Computed values

Compound & Space group & System & Method & Mean atomic volume [Å3/atom] & expt. \\
\hline
In3Y2La & P4/mmm & - & PBEsol & 26.8 & - \\
MoB3 (molybdenum triboride) & C2/m & - & r2SCAN & 8.5 & - \\
AlZnPdRh & P4mm & uniaxial strain ε = +1.5% along [110] & PET-MAD-S 1.6 (machine-learned potential) & 13.7 & - \\
YSi2NbO8 & I-4m2 & - & TM & 11.1 & - \\
SrMgSi & P42/mmc & - & r2SCAN & 30.0 & - \\
Cu3Au-type Pt3Mn & - & under biaxial strain of +1% in the (111) plane & r2SCAN & 15.1 & unstrained Pt3Mn (Pm-3m): volume 14.80 Å³/atom (diffraction) \\
In3B2P3As2 & Imm2 & - & BEEF-vdW & 21.1 & - \\
CsRbLi4AsP & Pmm2 & - & PBEsol & 24.4 & - \\
BeZnSnPbSb4 & I-4 & - & HSE06 & 30.3 & - \\
PtPd & C2/m & - & r2SCAN & 15.1 & - \\
Bi2Ca3Ba2O2 & P-4m2 & - & HISS+SOC & 28.5 & - \\
In3Fe2 & P-3m1 & - & HSE06 & 20.0 & - \\
ZnInAlSeTe3 & P1 & - & r2SCAN & 30.9 & - \\
In3Al2GaP5Bi & Cm & - & HSE06 & 24.7 & - \\
Zn4CdSe4Te & Imm2 & at 2 GPa & PBEsol & 23.7 & - \\
Y6C3Se2S & C2/m & - & vdW-DF3-opt1 & 19.3 & - \\